Computed values

Task: estimate the N12-SX result for Na$_2$CdZnP$_2$ (#187).
Answer: calculated energy gap 1.17 eV

Q: What does HSE06 hybrid DFT give for CsCoS2 (Immm) (-2.4% uniaxial strain along [001]) (remark: doubtful)?
A: The calculated energy gap is 1.01 eV.

Task: estimate the HSE06 hybrid DFT result for Al$_4$SiC$_4$ (#186) (ε$_{biax}$ = +0.75% in the (0001) plane).
Answer: calculated energy gap 1.94 eV
Experiment gives unstrained Al4SiC4 (hexagonal wurtzite-type Al4SiC4, P63mc) a band gap of 2.5 eV (phase modulated spectroscopic ellipsometry).

Task: estimate the rSCAN result for YScN2 (Pmmn) (-0.75% biaxial strain in the (001) plane).
Answer: calculated energy gap 0.41 eV

Task: estimate the OFR2 result for BaAlCuAs2 (I-4m2).
Answer: calculated energy gap 0.00 eV

Task: estimate the SCAN result for ZrIr$_2$SSe$_5$ (#8).
Answer: calculated energy gap 0.00 eV

Q: What does HSE06 hybrid DFT give for tetragonal SrWO$_4$?
A: The calculated energy gap is 6.09 eV.

Task: estimate the r2SCAN meta-GGA result for Au4ZnGe2 (P4/mmm) (on the lattice of Rh4ZnGe2).
Answer: calculated energy gap 0.00 eV

Task: estimate the PBEsol+D3(BJ) result for HgCd$_3$S$_3$Se (#160) (cell parameters taken from HgZn$_3$S$_3$Se).
Answer: calculated energy gap 0.50 eV

Q: What does HSE06 hybrid DFT give for Sc$_2$Si (#189) (cell parameters taken from Ti$_2$Si)?
A: The calculated energy gap is 0.00 eV.

Task: estimate the DD-RSH-CAM result for SnC (P42/mnm).
Answer: calculated energy gap 1.63 eV

Q: What does optB88-vdW give for Ca$_2$CoPt$_3$ (#12)?
A: The calculated energy gap is 0.00 eV.